First-principles data

At the MACE-MPA-0 (machine-learned potential) level, Zn2HgSe3 (space group I212121) shows an E_f of -0.39 eV per atom.

In the lab, unstrained CsF (Fm-3m) shows a volume of 27.11 Å³/atom (diffraction). At the LDA level, rock-salt CsF (space group Fm-3m) (-0.8% uniaxial strain along [001]) shows a cell volume per atom of 24.2 A^3/atom.

At the PBEsol level, CsSrTlCl6 (space group P312) shows an electron effective mass of 1.11 m_0.

According to TPSS, MgLaAg2 (space group R-3m) has a cell volume per atom of 23.7 A^3/atom.